formula & symmetry & system & experiment & functional & remark & result \\
\hline
zincblende zinc telluride & - & biaxial ε$_{∥}$ = +1%, (001) plane & unstrained ZnTe (F-43m): volume 28.22 Å³/atom (diffraction) & PBE & - & cell volume per atom 30.1 Å3/atom \\
Na$_{2}$Bi$_{2}$S$_{3}$Se & Imm2, #44 & uniaxial strain ∥ [001]: -1.6% & - & PBE & - & a 5.736 Å; b lattice parameter 5.803 Å; c 11.76 Å; ρ$_{calc}$ 5.424 g/cm³; mean NN distance 2.830 Å; shortest S–neighbor distance in the first coordination shell 2.786 Å \\
PbMgSeTe & R3m, #160 & - & - & vdW-DF & - & E$_{form}$ -0.81 eV atom⁻¹ \\
wurtzite mercury sulfide & - & - & - & BLYP & - & min. optical phonon freq. at Γ (imag. as negative) 27.35 cm⁻¹ \\
Mg$_{2}$SnSiN$_{4}$ & I$\bar{4}$, #82 & biaxial ε$_{∥}$ = -1.5%, (100) plane & - & PBEsol & doubtful & m$_{h}$* (harmonic average over directions) 1.013 mₑ \\
SiGe & R-3m & - & - & r2SCAN & - & m$_{h}$* (harmonic average over directions) 0.174 mₑ \\
zincblende molybdenum mononitride & - & - & MoN (phase not stated): formation enthalpy -70 kJ/mol & LDA & doubtful: it includes the strain energy of another functional's geometry & E$_{form}$ -0.42 eV atom⁻¹ \\
HfIr$_{2}$NiSi$_{4}$ & Pm, #6 & - & - & PET-OMat-S (machine-learned potential) & - & cell volume per atom 15.2 Å3/atom \\
LiV2O4 & P2/m & - & - & PBE & - & largest local spin magnetic moment μ$_{spin}$ 1.495 μ_B; total energy with respect to the P21/m structure 11.89 meV atom⁻¹ \\
Hf$_{3}$ZrTiN$_{5}$ & Imm2, #44 & [010]–[100] shear strain: +4.5% & - & PBE & - & mean NN distance 2.227 Å; shortest Ti–neighbor distance in the first coordination shell 2.187 Å; d$_{max}$ from Ti to its first coordination shell 2.252 Å \\
TaNb$_{2}$VO$_{10}$ & Pm, #6 & uniaxial strain ∥ [010]: +2.4% & - & PBE & - & cell volume per atom 13.9 Å3/atom \\
cubic magnesium peroxide & - & - & density 3.3 g/cm³; MgO2 (Pa-3): a = 4.839 Å (nanostructure, powder XRD matched to a JCPDF card) & PBE & - & a 4.900 Å; ρ$_{calc}$ 3.180 g/cm³; mean NN distance 1.708 Å; shortest distance between magnesium and a neighbouring atom 2.106 Å \\
Bi$_{2}$Te$_{3}$ (bismuth telluride) & - & 2D form, uniaxial ε = +3% along the shortest lattice translation & - & HSE06@PBE & - & theoretical E$_{g}$^dir 1.633 eV \\
FeCo$_{3}$PtNi$_{3}$ & P$\bar{4}$m2, #115 & uniaxial strain ∥ [001]: +1.6% & - & PBEsol & - & average Poisson strain -0.601 % \\
MnCoPt & I4mm, #107 & - & - & PBE & - & net magnetic moment μ 0.00 μB per atom \\
cubic perovskite BiAlO$_{3}$ & Pm$\bar{3}$m, #221 & starting from the Pm-3m structure & - & WC & - & cell volume per atom 10.6 Å3/atom \\
HfMoN$_{2}$ & P$\bar{6}$, #174 & - & - & PBE & - & ρ$_{calc}$ 10.79 g/cm³; mean NN distance 2.095 Å; a 5.255 Å; c 5.839 Å; Mo-site bond distance averaged over the first neighbor shell 2.125 Å \\
zincblende gallium nitride & F$\bar{4}$3m, #216 & biaxial ε$_{∥}$ = +1.6%, (001) plane & - & Stillinger-Weber (force field) & - & strain energy per atom 5.880 meV atom⁻¹; average in-plane stress (σ$_{xx}$ + σ$_{yy}$)/2 (tensile > 0) 5.063 GPa \\
Si$_{3}$C$_{5}$ & - & 2D form & - & PBE & doubtful & conduction band minimum below the vacuum level 4.16 eV \\
VNbO$_{4}$ & Cmmm, #65 & +3% biaxial strain in (001), no Poisson relaxation & - & PBEsol & - & theoretical VBM–CBM gap 0.00 eV \\
In$_{2}$GaAs$_{2}$Sb & Imm2, #44 & biaxial ε$_{∥}$ = +1.5%, (001) plane & - & PBE & - & cell volume per atom 30.2 Å3/atom \\
B$_{2}$NSb & R3m, #160 & - & - & PBEsol & - & ρ$_{calc}$ 5.510 g/cm³; mean NN distance 1.775 Å; a 3.195 Å; c 16.09 Å; mean distance d$_{avg}$ of the 4 nearest atoms from the Sb site 2.183 Å \\
Ca$_{2}$BiTaO$_{6}$ & I4/m, #87 & - & - & LDA & - & cell volume per atom 13.6 Å3/atom \\
Zn$_{2}$SSe & P3m1, #156 & - & - & LDA & without LO-TO splitting & top zone-centre optical mode 317 cm⁻¹ \\
Ge$_{2}$SSe & - & 2D form, in-plane strain: +2.4%, biaxial & - & PBE & - & theoretical E$_{g}$^dir 1.551 eV \\
Au$_{3}$NbS$_{2}$Te$_{2}$ & Cmm2, #35 & - & - & PBEsol & - & cell volume per atom 25.1 Å3/atom \\
BaSrZr$_{2}$O$_{6}$ & P4/mmm, #123 & pressurized to 6 GPa & - & GW (G0W0@PBE) & - & theoretical VBM–CBM gap 4.84 eV \\
NiCoAl$_{2}$ & R3m, #160 & - & - & r2SCAN & doubtful: it includes the strain energy of another functional's geometry & E$_{form}$ -0.08 eV atom⁻¹ \\
body-centered tetragonal indium & - & - & volume 26.02 Å³/atom (diffraction) & SevenNet-0 (machine-learned potential) & doubtful & cell volume per atom 27.7 Å3/atom \\
A15 niobium-germanium & - & - & - & PBE & - & N(E) within ~0.2 eV of E$_{F}$ 1.375 states/eV per atom \\
EuLi$_{2}$Ag$_{3}$ & Cmmm, #65 & - & - & SevenNet-0 (machine-learned potential) & - & E$_{form}$ -0.26 eV atom⁻¹ \\
NbP (niobium phosphide) & P6$_{3}$/mmc, #194 & - & - & PBE & doubtful & N(E) within ~0.2 eV of E$_{F}$ 0.663 states/eV per atom \\